Task: estimate the GGA-PBE result for Ti3Ta3C4Si2 (P3m1) ((0001)-plane biaxial strain: +0.8%).
Answer: out-of-plane strain ε_⊥ for the (0001) orientation -0.695 %

Task: estimate the r2SCAN+rVV10 result for NbSn3O8 (niobium tin oxide) (R-3m) (at a pressure of 2.5 GPa).
Answer: computed electronic band gap 0.0 eV

In the lab, BN (phase not stated) shows a band gap of 6.4 eV (300 K, indirect).
Q: What does HSEsol give for wurtzite BN?
A: The computed electronic band gap is 6.4 eV.

Task: estimate the rev-vdW-DF2 result for PbZnO2 (lead zinc oxide) (P4mm) (uniaxial strain ∥ [110]: +2.4%).
Answer: mean lateral strain ε_lat -1.116 %

When Mg2Sn (Fm-3m) is measured, the bulk modulus is 41.3 GPa (Voigt average from measured stiffnesses).
Task: estimate the MACE-MPA-0 (machine-learned potential) result for antifluorite Mg2Sn (Fm-3m).
Answer: bulk elastic modulus 44 GPa

Task: estimate the vdW-DF-cx result for ZrPt3Si3Ge (Pm) ((001)-plane biaxial strain: +1%).
Answer: density of states within about 0.2 eV of the Fermi energy 0.413 states/eV per atom

When BaMgTe2O7 (Ama2) is measured, the volume is 14.04 Å³/atom (296 K, diffraction).
Q: What does PET-OMat-S (machine-learned potential) give for BaMgTe2O7 (Ama2)?
A: The mean atomic volume is 15 A^3/atom.

Q: What does PBEsol+D3(BJ) give for a 2D form of MoSTe (ε_xx = +2%, other strain components zero, x ∥ shortest lattice vector)?
A: The computed lowest direct band-gap energy E_dir is 1.537 eV.

Q: What does MS2 give for PbGe (lead germanide) (F-43m) (lattice fixed to that of PbSn) (remark: without LO-TO splitting)?
A: The maximum zone-center phonon frequency (no LO-TO splitting) is 137 cm⁻¹.

Task: estimate the GGA-PBEsol result for intermetallic Ti3NbCo8 (P-4m2) (uniaxial strain ∥ [110]: +2%).
Answer: mean lateral strain ε_lat -0.603 %

In the lab, CaI2 (P-3m1) shows a formation enthalpy of -127.8 kcal/mol.
Q: What does PET-OMat-S+D3(BJ) (machine-learned potential) give for CaI2 (Pnnm)?
A: The formation energy per atom is -1.9 eV per atom.

Task: estimate the GGA-PBE result for MgAu2SiO4 (P-3m1).
Answer: formation energy per atom -1.2 eV per atom